Simulation summary

Calculations on HfCo₂Si₂ in I4/mmm with r²SCAN yield a volumetric mass density of 8.96 g/cc, an energy relative to competing phases of -11 meV per atom, a cohesive energy of the solid of 5.72 eV/atom and a N(EF) of 0.40 per eV per atom.
Calculations on Hg₄Sb₄O₅Br₆ in P2₁/c with r2SCAN with independent particles and HSE06's gap, at long wavelengths yield a zero-frequency birefringence at the independent-particle level of 0.330 and a long-wavelength refractive index (IPA) of 2.12.
Calculations on ZnBe4S5 in Cmc21 (temperature: 300, bands: hse06, carriers: holes, doping: 19) with phonons at Γ and the response to a field (r2SCAN) yield an εs (AMSET input) of 7.5 and a ħω_po of 61 meV.
Calculations on ilmenite-type MnGeO3 in R-3 with r2SCAN+U yield a formation enthalpy of -2.00 eV/atom.
Calculations on LiLaSbAs in P4/nmm with GGA-PBEsol yield a ρ(300 K) for 8 nm × 8 nm wire of 51.2 uOhm cm.
With r²SCAN, we obtain for Mg₂CdP₂ in P-3m1 a mh* along the heaviest direction of 1.74 m₀, a splitting between the top two valence bands at the VBM of 0.53 eV, a smallest vertical gap to the next band up among states near the conduction band edge of 1.61 eV, a minimum energy spacing between the highest and second-highest valence bands near the band edge of 0.22 eV, an absolute CBM offset between spin channels of 0.00 eV and an energy separation between the VBM and the opposite-spin valence band edge of 0.00 eV.
Calculations on Rb₂MgTiO₄ in Cc with r²SCAN yield a total magnetic moment per atom of 0.00 μB/atom.
With r2SCAN+rVV10, we obtain for Tl₂Mo₂O₇ in C2/c a computed lowest direct bandgap of 3.10 eV.
With r²SCAN, we obtain for Ti₅Ru₆Sb₃ in R3m a root-mean-square band velocity at EF of 0.94 10⁵ m/s.
With r²SCAN, we obtain for Ca₂ZnN₂ in I4/mmm a volumetric mass density of 3.61 g/cc, an energy relative to competing phases of -120 meV per atom and a cohesive energy of the solid of 3.91 eV/atom.
With r²SCAN, we obtain for Ti2NbP2H2 in R-3m a volumetric mass density of 4.97 g/cc, a cohesive energy of the solid of 4.76 eV/atom and a N(EF) of 0.659 per eV per atom.
With GGA-PBEsol, we obtain for BaSnTe₂ in R-3m a V/N of 36.6 Å3/atom.
Calculations on VSeS₃ in P-1 with HSE yield a computed lowest direct bandgap of 2.19 eV.
With GGA-PBEsol, we obtain for CeCoSi₂ in Cmcm a resistivity ρ at 300 K of 33.1 uOhm cm.
Calculations on CaPb in P4/mmm with r²SCAN yield a volumetric mass density of 6.98 g/cc, an energy relative to competing phases of -41 meV per atom, a cohesive energy of the solid of 3.11 eV/atom and a N(EF) of 0.33 per eV per atom.
With phonons alone in r2SCAN, at 300 K, we obtain for LuScRuPt in F-43m a r2SCAN electron mean free path at room temperature of 51.4 nm.
Calculations on ZrAgSn in P6₃mc with GGA-PBEsol yield a V/N of 20.1 Å3/atom.
Calculations on Cu₂CoSiS₄ in I-42m with LDA yield a TD-DFT optical penetration depth δp at λ = 30.4 nm of 55.7 nm, a TD-DFT optical penetration depth δp at λ = 58.4 nm of 13.5 nm, a reflectivity at 30.4 nm (TDDFT) of 0.27 %, a reflectivity at 58.4 nm (TDDFT) of 11.4 % and an attenuation length at λ = 30.4 nm normalized to its value at λ = 58.4 nm of 4.1.
With r²SCAN, we obtain for Ac₂BiI in R-3m a V/N of 39.7 Å3/atom.
Calculations on Sr4NiHg in F-43m with r²SCAN yield a maximum atomic magnetic moment μ_max of 0.07 μ_B, a magnetic polarization J of 0.03 T and a magnitude of the spin polarisation P at the Fermi energy of 17 %.
Calculations on AlB2 in P6/mmm with r²SCAN yield a V/N of 8.4 Å3/atom.
Calculations on Tl3Pb in Pm-3m with r²SCAN yield a volumetric mass density of 11.30 g/cc, an energy relative to competing phases of 10 meV per atom, a cohesive energy of the solid of 2.26 eV/atom and a N(EF) of 0.33 per eV per atom.
Calculations on KSbCl₆ in C2/c with r2SCAN+rVV10 yield a volumetric mass density of 2.92 g/cc, an energy relative to competing phases of -82 meV per atom and a cohesive energy of the solid of 2.79 eV/atom.
With GGA-PBEsol, we obtain for 1T-NiTe₂ a V/N of 21.8 Å3/atom. Measurements on NiTe2 (P-3m1) find a volume of 22.94 Å³/atom (diffraction).